DFT (r2SCAN) predicts that orthorhombic BaPb$_3$S$_4$ in Cmmm (+0.8% uniaxial strain parallel to [010]) has a unit cell dimension a of 8.606 angstrom, a cell parameter along the b axis of 12.27 angstrom, a lattice parameter c of 4.306 angstrom, a ρ$_{calc}$ of 6.481 g/cm3, a mean distance to the closest neighbouring atom of 3.023 angstrom and a shortest bond length from Pb to its first coordination sphere of 2.990 angstrom.
PBEsol on HSE06 bands + SOC predicts that trigonal ordered Ga$_{0.5}$Al$_{0.5}$P in P3m1 (+3% uniaxial strain parallel to [11-20]) has an electron mobility averaged over all directions at 300 K of 233.6 cm² V⁻¹ s⁻¹, an electron mobility μ$_e$ in the loading direction at T = 300 K of 488.9 cm² V⁻¹ s⁻¹, a mean transverse electron mobility (⊥ to the loading axis, 300 K) of 106.0 cm² V⁻¹ s⁻¹, a directionally averaged hole mobility at 300 K of 285.8 cm² V⁻¹ s⁻¹ and a μ$_p$ (⊥ stress, avg., 300 K) of 354.3 cm² V⁻¹ s⁻¹.
DFT (r2SCAN) gives RhPtNiAl3 in P3m1 (-1.5% biaxial strain in the (0001) plane) a unit cell dimension a of 4.140 angstrom, a lattice parameter c of 5.244 angstrom, a ρ$_{calc}$ of 9.337 g/cm3, a mean distance to the closest neighbouring atom of 2.532 angstrom, a shortest bond length from Rh to its first coordination sphere of 2.529 angstrom and a maximum distance from Rh to its first-shell neighbors of 2.972 angstrom.
r2SCAN+rVV10 gives rhombohedral PbB$_2$GeO$_6$ in R-3 a cell volume per atom of 10.9 A^3/atom.
hybrid DFT (HSE06) predicts that monoclinic ordered Ga$_{0.25}$Al$_{0.75}$As$_{0.5}$P$_{0.25}$Sb$_{0.25}$ in Pm has a calculated electronic band gap of 0.95 eV.
DFT-LDA gives BeMgSe2 in C2 a cell volume per atom of 20.6 A^3/atom.
r2SCAN+D3(BJ) gives monoclinic Mo$_3$SSe$_4$Te in Cm (biaxial ε$_∥$ = -2.4%, (100) plane) a maximum distance from Se to its first-shell neighbors of 2.544 angstrom and an ε$_⊥$ (normal to the (100) plane) of 2.115 %.
DFT (PBEsol) predicts that orthorhombic ordered Sn$_{0.5}$Si$_{0.5}$HfO$_4$ in Cmmm has a static dielectric constant of 20.2.
optPBE-vdW gives cubic potassium metal in Im-3m (biaxial ε$_∥$ = -1%, (001) plane) a cell volume per atom of 70.7 A^3/atom. Experimentally, unstrained K (Im-3m) has a volume of 72.23 Å³/atom (78 K, diffraction).
rVV10 gives TiPtS3Te in P3m1 a lowest zone-center optical phonon frequency (negative if imaginary) of 24.60 cm⁻¹.
PBEsol+D3 predicts that orthorhombic Ga$_2$AlN$_3$ in Cmc2$_1$ (remark: doubtful: it includes the strain energy of another functional's geometry) has an enthalpy of formation of -1.14 eV atom⁻¹.
DFT (r2SCAN) predicts that rhombohedral BaMg$_2$As$_2$O$_8$ in R-3 (external pressure of 1.5 GPa) has a relative volume change of -2.624 %.